We ran HSE06@PBE on AlGaInP$_{3}$ in No. 156 (biaxially strained by -3% in the (0001) plane, cell otherwise fixed) and found that its computed E$_{gap}$ is 1.8 eV.
When In$_{3}$Sc$_{3}$YN$_{7}$ in No. 160 is calculated with GGA-PBEsol, the V/N is 12 Å3/atom.
We ran r²SCAN on Be3MgO4 in I-42m (-1.5% biaxial strain in the (100) plane) and found that its strain energy per atom is 3.332 meV per atom and its direction-averaged in-plane stress σ$_{ip}$ (positive for tension) is -4.580 GPa.
When Ta$_{2}$Al$_{2}$Pb$_{3}$BaO$_{12}$ in No. 107 is calculated with SevenNet-0 (machine-learned potential), the formation energy from the elements is -2.4 eV/atom.
We ran PET-MAD-S 1.6 (machine-learned potential) on Ga$_{9}$ScLu$_{2}$ in No. 164 and found that its K$_{0}$ is 73 GPa.
When ZnIn2Se4 in I-4 is calculated with PBE0@PBE, the computed E$_{gap}$ is 2.4 eV. Experimentally, it has a band gap of 1.82 eV (defect chalcopyrite, 298 K).
We ran GGA-PBEsol on GaZn$_{2}$AgO$_{4}$ in No. 10 (pressure: 6 GPa) and found that its cell parameter a is 5.314 angstrom, its lattice constant b is 2.917 angstrom, its unit cell dimension c is 6.217 angstrom, its mass per unit volume is 7.122 g cm⁻³, its mean distance to the closest neighbouring atom is 1.988 angstrom and its shortest O nearest-neighbour distance is 1.952 angstrom.
When MoWS$_{3}$Se in No. 156 ((0001) in-plane biaxial strain of +2.4%) is calculated with GW (G0W0@PBE), the computed E$_{gap}$ is 1.0 eV.
We ran GGA-PBE on SnHfSr$_{2}$O$_{6}$ in No. 87 and found that its formation energy from the elements is -2.8 eV/atom.
When Ti$_{3}$HfC$_{3}$N in No. 160 ((0001) in-plane biaxial strain of -1.5%) is calculated with LAK, the near-Fermi-level density of states (DOS, window half-width ≈ 0.2 eV) is 0.164 states/eV per atom.
We ran GW (G0W0@PBE) on ε-InSe and found that its computed E$_{g}$^dir is 0.825 eV. When it is measured, the band gap is 1.31 eV (4 K, near-band-edge photoluminescence peak).
We ran r²SCAN on Sn3Ge5 in Cm and found that its cell parameter a is 15.87 angstrom, its lattice constant b is 4.233 angstrom, its unit cell dimension c is 7.354 angstrom, its mass per unit volume is 5.450 g cm⁻³, its mean distance to the closest neighbouring atom is 2.561 angstrom and its conventional-cell β is 117.5 degrees.
We ran LAK on RuScGe in No. 189 and found that its near-Fermi-level density of states (DOS, window half-width ≈ 0.2 eV) is 0.225 states/eV per atom.
We ran GGA-PBEsol on Bi$_{3}$Sb in No. 160 (biaxially strained by +1.5% in the (0001) plane, cell otherwise fixed) and found that its mean distance to the closest neighbouring atom is 3.061 angstrom, its shortest Sb nearest-neighbour distance is 3.035 angstrom and its longest center-to-vertex distance in the Sb coordination polyhedron is 3.423 angstrom.
When AlSc$_{2}$YN$_{4}$ in No. 119 is calculated with GGA-PBEsol, the harmonic average of the effective mass of holes over crystal directions is 0.318 m₀.
We ran rev-vdW-DF2 on GeO in No. 129 (pressure: 0.5 GPa) and found that its computed E$_{gap}$ is 1.0 eV.
When CrBi$_{2}$O$_{5}$ in No. 36 is calculated with PBE+U, the largest atomic spin magnetic moment is 2.070 μB.
When Al$_{4}$PAs$_{2}$Sb in No. 6 is calculated with GGA-PBE, the softest optical mode frequency at q = 0 (negative if unstable) is 57.09 cm^-1.
When AuCrS2 in R-3m is calculated with LDA, the computed E$_{gap}$ is 0.0 eV.
We ran GGA-PBEsol on AgAsO$_{2}$ in No. 5 (uniaxial [001] strain of +0.5%) and found that its cell parameter a is 9.259 angstrom, its lattice constant b is 4.448 angstrom, its unit cell dimension c is 6.729 angstrom, its mass per unit volume is 5.489 g cm⁻³, its mean distance to the closest neighbouring atom is 1.897 angstrom and its shortest Ag nearest-neighbour distance is 2.289 angstrom.
When Pb$_{2}$SrBaO$_{6}$ in No. 65 is calculated with GGA-PBE (remark: doubtful: the gap is so narrow that the bands may be crossed or inverted), the computed E$_{gap}$ is 0.1 eV.
When Ru$_{2}$LaKO$_{6}$ in No. 38 ((001) in-plane biaxial strain of +3%) is calculated with GGA-PBEsol, the cell parameter a is 7.576 angstrom, the lattice constant b is 3.313 angstrom, the unit cell dimension c is 9.842 angstrom, the mass per unit volume is 6.402 g cm⁻³, the mean distance to the closest neighbouring atom is 2.100 angstrom and the shortest O nearest-neighbour distance is 1.883 angstrom.
When GeSSe in No. 156 is calculated with r2SCAN+D3(BJ), the electron band mass is 0.36 m₀.
We ran PET-OMat-S (machine-learned potential) on TaInN$_{2}$O in No. 12 (pressure: 3 GPa) and found that its V/N is 12 Å3/atom.